Calculated properties

We ran hybrid DFT (HSE06) on AuCu₄Zr in #216 (under biaxial strain of -0.8% in the (111) plane) and found that its calculated band-gap energy is 0.00 eV.
When MnO₆Ta₂ in #12 is calculated with evGW0@r²SCAN, the calculated band-gap energy is 4.52 eV.
When Lu₂Rh₂Sb in #71 is calculated with optB88-vdW, the calculated band-gap energy is 0.00 eV.
In the lab, unstrained SSn (Pnma) shows a band gap of 1.01 eV (powder, diffuse reflectance spectroscopy). When α-SSn (under biaxial strain of -1.2% in the (010) plane) is calculated with DFT (LDA), the calculated band-gap energy is 0.91 eV.